Computed values

Compound & Space group & Functional & Remark & Result & experiment \\
\hline
monoclinic Mg$_2$BrI$_3$ & Pm & LDA & - & average electronic part of the relative permittivity 3.981; polarization-averaged long-wavelength refractive index 1.995; softest optical mode frequency at q = 0 (negative if unstable) 66.65 cm⁻¹ & - \\
Sr2SiO4 & Fddd & GGA-PBEsol & - & average electronic part of the relative permittivity 3.129; polarization-averaged long-wavelength refractive index 1.769 & Sr2SiO4 (monoclinic, P21/c): refractive index = 1.758 (at 589 nm, greatest principal value) \\
tetragonal KNa$_2$VSe$_4$ & I$\bar{4}$2m & GGA-PBEsol & doubtful & average electronic part of the relative permittivity 5.719; polarization-averaged long-wavelength refractive index 2.391 & - \\
rhombohedral CaB$_2$SnO$_6$ & R$\bar{3}$ & AK13 & - & average electronic part of the relative permittivity 2.925; polarization-averaged long-wavelength refractive index 1.710; extraordinary minus ordinary refractive index -0.136 & refractive index = 1.66 (nordenskiöldine, at 589 nm, along c), size of the birefringence = 0.118 (nordenskioldine) \\
RhRb$_{3}$Cl$_{2}$F$_{4}$ & C2/m & GGA-PBEsol & - & average electronic part of the relative permittivity 2.397; polarization-averaged long-wavelength refractive index 1.548 & - \\
orthorhombic Ca$_2$ZnO$_3$ & Cmc2$_1$ & EV93 & - & average electronic part of the relative permittivity 3.445; polarization-averaged long-wavelength refractive index 1.856 & - \\
orthorhombic HgZn$_2$S$_3$ & Pmm2 & GGA-PBEsol & doubtful & average electronic part of the relative permittivity 7.425; polarization-averaged long-wavelength refractive index 2.725 & - \\
Ca3MgS2O2 & Cmmm & GGA-PBEsol & - & average electronic part of the relative permittivity 4.780; polarization-averaged long-wavelength refractive index 2.186 & - \\
monoclinic MgBe$_2$Se$_3$ & Cc & AM05 & - & average electronic part of the relative permittivity 5.653; polarization-averaged long-wavelength refractive index 2.377 & - \\
monoclinic Ca$_2$NbN$_3$ & C2/c & GGA-PBEsol & - & average electronic part of the relative permittivity 6.904; polarization-averaged long-wavelength refractive index 2.627 & - \\
tetragonal Ga$_6$AlN$_7$ & I$\bar{4}$m2 & AK13 & - & average electronic part of the relative permittivity 5.042; polarization-averaged long-wavelength refractive index 2.245 & - \\
IrSbP & P21/c & GGA-PBEsol & doubtful & average electronic part of the relative permittivity 19.15; polarization-averaged long-wavelength refractive index 4.376 & - \\
monoclinic MgCd$_3$Sn$_2$O$_8$ & Pm & r2SCAN+D3(BJ)-ATM & - & average electronic part of the relative permittivity 4.341; polarization-averaged long-wavelength refractive index 2.084 & - \\
Zn2GaPN4 & Pmn21 & r2SCAN+D3(BJ)-ATM & - & average electronic part of the relative permittivity 5.058; polarization-averaged long-wavelength refractive index 2.249 & - \\
monoclinic BaPbAl$_4$O$_8$ & Pm & GGA-PBEsol & - & average electronic part of the relative permittivity 3.386; polarization-averaged long-wavelength refractive index 1.840 & - \\
rhombohedral Y$_6$MoO$_{12}$ & R$\bar{3}$ & r2SCAN+D3(BJ) & - & average electronic part of the relative permittivity 4.466; polarization-averaged long-wavelength refractive index 2.113 & - \\
orthorhombic SrInGaO$_4$ & Imma & GGA-PBEsol & - & average electronic part of the relative permittivity 4.220; polarization-averaged long-wavelength refractive index 2.054 & - \\
monoclinic BeCd$_3$SeTe$_3$ & Cm & GGA-PBEsol & doubtful & average electronic part of the relative permittivity 8.283; polarization-averaged long-wavelength refractive index 2.878 & - \\
tetragonal In$_2$NbVO$_8$ & I$\bar{4}$ & GGA-PBEsol & - & average electronic part of the relative permittivity 5.797; polarization-averaged long-wavelength refractive index 2.408 & - \\
L-LiTa$_3$O$_8$ & - & GGA-PBEsol & - & average electronic part of the relative permittivity 5.133; polarization-averaged long-wavelength refractive index 2.266 & - \\
Y16Sc3Al5O36 & P1 & GGA-PBEsol & - & average electronic part of the relative permittivity 3.892; polarization-averaged long-wavelength refractive index 1.973 & - \\
Sc5As3Se3 & Pmm2 & GGA-PBEsol & doubtful & average electronic part of the relative permittivity 7.318; polarization-averaged long-wavelength refractive index 2.705 & - \\
LiTaIrAl & F-43m & LDA & doubtful & average electronic part of the relative permittivity 21.54; polarization-averaged long-wavelength refractive index 4.641 & - \\
rhombohedral Sn$_4$S$_7$O & R3m & GGA-PBEsol & doubtful & average electronic part of the relative permittivity 7.098; polarization-averaged long-wavelength refractive index 2.664 & - \\
hexagonal BaAl$_2$Ga$_2$O$_7$ & P6$_3$/m & GGA-PBEsol & - & average electronic part of the relative permittivity 3.524; polarization-averaged long-wavelength refractive index 1.877; extraordinary minus ordinary refractive index 0.011 & - \\
cubic MgTiIrGa & F$\bar{4}$3m & GAM & doubtful & average electronic part of the relative permittivity 22.58; polarization-averaged long-wavelength refractive index 4.752 & - \\
rhombohedral KAg$_3$ZrSe$_3$S & R3m & GGA-PBEsol & - & average electronic part of the relative permittivity 5.611; polarization-averaged long-wavelength refractive index 2.369 & - \\
HfZrMo2O10 & P-1 & GGA-PBEsol & doubtful: it relaxed to a cell whose proportions differ from the given one's by over 8% & average electronic part of the relative permittivity 3.903; polarization-averaged long-wavelength refractive index 1.976 & - \\
monoclinic Ge$_3$SiO$_8$ & P2/m & r²SCAN & - & average electronic part of the relative permittivity 3.797; polarization-averaged long-wavelength refractive index 1.949 & - \\
monoclinic Na$_2$MgZrSe$_4$ & P2/m & GGA-PBEsol & doubtful & average electronic part of the relative permittivity 8.540; polarization-averaged long-wavelength refractive index 2.922 & - \\
monoclinic Te$_3$SeO$_8$ & C2 & GGA-PBEsol & - & average electronic part of the relative permittivity 5.968; polarization-averaged long-wavelength refractive index 2.443 & - \\
cubic SnS$_2$ & Fd$\bar{3}$m & GGA-PBEsol & doubtful & average electronic part of the relative permittivity 7.258; polarization-averaged long-wavelength refractive index 2.694 & SnS2 (P-3m1): electronic permittivity = 5.7 (along c), refractive index = 2.85 (in the basal plane) \\